We ran PET-MAD-S 1.6 (machine-learned potential) on FrPdO2 in Cmcm and found that its cell volume per atom is 24.8 Å³/atom.
We ran MS1 on Sr4N2HBr in R-3m and found that its cell volume per atom is 22.6 Å³/atom.
We ran vdW-DF3-opt2 on NbPt in P4/mmm and found that its cell volume per atom is 16.1 Å³/atom.
When Ba3Ca3Bi2SbH3 in R32 is calculated with AM05, the cell volume per atom is 28.4 Å³/atom.
When L12-ordered Au3Cu (-1% (110) biaxial strain) is calculated with EAM (force field), the cell volume per atom is 15.2 Å³/atom. When unstrained Au3Cu (Pm-3m) is measured, the volume is 15.76 Å³/atom (diffraction).
We ran r²SCAN on InAl3P2As2 in Amm2 and found that its cell volume per atom is 22.9 Å³/atom.
When MgAl2TiO6 in R3 ([0001] axis strained uniaxially by -2.4%) is calculated with PBEsol, the cell volume per atom is 9.2 Å³/atom.
When TaNb2SiC4 in P3m1 is calculated with HSE06, the cell volume per atom is 13.1 Å³/atom.
We ran mBEEF on BaMoO4 in P21/m and found that its cell volume per atom is 18.0 Å³/atom. In the lab, BaMoO4 (I41/a) shows a volume of 16.67 Å³/atom (298 K, diffraction).
When ScNiAs in F-43m is calculated with PET-OMat-S (machine-learned potential), the cell volume per atom is 16.5 Å³/atom.
We ran PET-OMat-S (machine-learned potential) on MgTe in R3m (at a pressure of 1.5 GPa) and found that its cell volume per atom is 33.2 Å³/atom. Experiment gives MgTe (P63mc) at ambient pressure a volume of 32.42 Å³/atom (diffraction).
When ZrPd2P2 in P-3m1 is calculated with r2SCAN+rVV10, the cell volume per atom is 16.4 Å³/atom.
We ran LDA on BaNiZnBr6 in P312 and found that its cell volume per atom is 28.2 Å³/atom.
We ran PET-MAD-S 1.6 (machine-learned potential) on Ba2SrMgAg2 in I4/mmm and found that its cell volume per atom is 34.5 Å³/atom.
When TaNbCo3Cu in R3m is calculated with r2SCAN+SOC, the cell volume per atom is 12.6 Å³/atom.
We ran MACE-MPA-0 (machine-learned potential) on GaB2As3 in Imm2 and found that its cell volume per atom is 16.4 Å³/atom.